First-principles data

Task: estimate the DFT-LDA result for Se2S (P21) (-3.6% isotropic strain within the (001) plane).
Answer: theoretical E_g 1.42 eV

Task: estimate the MVS result for FeCo3 (P-6m2).
Answer: theoretical E_g 0.00 eV

Q: What does r²SCAN give for dreyerite (BiVO4) (ε_[001] = +0.75%, uniaxial)?
A: The atomic volume is 14.4 A^3/atom.
Experiment gives unstrained BiVO4 (I41/amd) a volume of 14.63 Å³/atom (diffraction).

Q: What does SCAN give for NbWB2 (Amm2)?
A: The DOS near E_F (about ±0.2 eV) is 0.348 states/eV per atom and the mean magnitude of the group velocity on the Fermi surface is 6.188 10⁵ m/s.

Q: What does r²SCAN give for Pd2Sn3 (P-3m1)?
A: The atomic volume is 21.6 A^3/atom.

Task: estimate the HSEsol result for PbMgSn2Se4 (Cmmm).
Answer: atomic volume 25.2 A^3/atom

Q: What does GGA-PBEsol give for Zr4GaB (P4/mcc) (at 2.5 GPa)?
A: The atomic volume is 17.5 A^3/atom.

Task: estimate the rVV10 result for Ni7Ge (P-6m2) (+2.4% biaxial strain in the (0001) plane).
Answer: theoretical E_g 0.00 eV

Task: estimate the PET-OMAD-S (machine-learned potential) result for Pt5AlGe (P4/mmm).
Answer: C44 89.55 GPa, Poisson's ratio (Voigt–Reuss–Hill average) 0.340, longitudinal wave velocity of the polycrystalline aggregate 4.362 km/s, isotropic aggregate V_S 2.150 km/s and Debye temperature from elastic constants 289.4 K

Q: What does GGA-PBEsol give for MnCo3 (P63/mmc) (remark: doubtful)?
A: The net spin moment is 0.49 μB per atom.
Experiment gives Co0.75Mn0.25 (alloy, Fm-3m) a saturation moment per atom of 0.5 μB (magnetisation).

Task: estimate the GGA-PBEsol result for TaZnGa2 (P4/mmm).
Answer: theoretical E_g 0.00 eV

Q: What does AM05 give for Cs3K2AgSb2 (R-3m) (-2.4% isotropic strain within the (10-10) plane)?
A: The theoretical E_g is 1.03 eV.

Task: estimate the SevenNet-l3i5 (machine-learned potential) result for Cd2Zn2S3Te (R3m).
Answer: lowest zone-center optical phonon frequency (negative if imaginary) 25.98 cm^-1

Q: What does MS0 give for Ag4In4S6TeSe (P1) (fixed Ag4Tl4S6TeSe cell)?
A: The theoretical E_g is 0.56 eV.

Q: What does MS0 give for Mo2IrAg2Pt3 (Pmm2)?
A: The DOS near E_F (about ±0.2 eV) is 0.910 states/eV per atom.

Task: estimate the GGA-PBEsol result for NaCaTlSn (F-43m).
Answer: lowest zone-center optical phonon frequency (negative if imaginary) 47.93 cm^-1

Q: What does r²SCAN give for Ga4B2As5Sb (P3m1)?
A: The cell parameter a is 3.869 Å, the c-axis length is 19.12 Å, the density is 5.338 g/cm^3 and the avg. NN distance r_NN is 2.295 Å.

Q: What does GGA-PBEsol give for Nb2O5 (Pmma) (+2% biaxial strain in the (001) plane)?
A: The hole effective mass (harmonic mean over directions) is 1.826 m₀, the energy relative to the unstrained structure is 12.34 meV per atom and the average in-plane stress (tensile positive) is 8.078 GPa.

Q: What does GLLB-SC give for W2Mo2SSe7 (P3m1) (+0.5% biaxial strain in the (0001) plane)?
A: The theoretical minimum vertical band gap is 0.789 eV.

Q: What does PET-OMat-S (machine-learned potential) give for GaAl5B2N8 (P3m1) (remark: without LO-TO splitting)?
A: The maximum zone-center phonon frequency (no LO-TO splitting) is 1128 cm^-1.

Task: estimate the HSE result for rhombohedral LaGaO3 (R-3c) (at 3 GPa).
Answer: cell parameter a 5.504 Å, c-axis length 13.25 Å, density 7.354 g/cm^3, avg. NN distance r_NN 2.053 Å, minimum first-shell coordination distance d_min of Ga 1.967 Å and maximum distance from Ga to its first-shell neighbors 1.967 Å
Experimentally, LaGaO3 (high-temperature, LaAlO3 type, R-3c) at ambient pressure has a = 5.579, c = 13.54 Å (high-temperature phase, hexagonal axes). Experimentally, LaGaO3 (perovskite, Pnma) at ambient pressure has a density of 7.208 g/cm³ (from unit-cell volume).

Task: estimate the GGA-PBEsol result for SrZrF6 (Fm-3m) (remark: doubtful).
Answer: hole effective mass (harmonic mean over directions) 5.886 m₀

Task: estimate the r²SCAN result for Al5Ga3P4As4 (P1).
Answer: DOS near E_F (about ±0.4 eV) 0.262 states/eV per atom

Task: estimate the GGA-PBEsol result for Sn5C3Ge2 (P3m1) (+2.25% shear strain between [1-100] and [11-20]).
Answer: σ_shear 1.067 GPa